According to PET-MAD-S 1.6+D3(BJ) (machine-learned potential), cubic K2SiF6 (space group Fm-3m) (+1% biaxial strain in the (111) plane) has a volume per atom of 14 A^3/atom. Experimentally, unstrained K2SiF6 (Fm-3m) has a volume of 14.99 Å³/atom (diffraction). At the DFT (PBEsol) level, orthorhombic Nb3Zn (space group Pmm2) (remark: doubtful) shows an average Fermi velocity of 3.014 10⁵ m/s.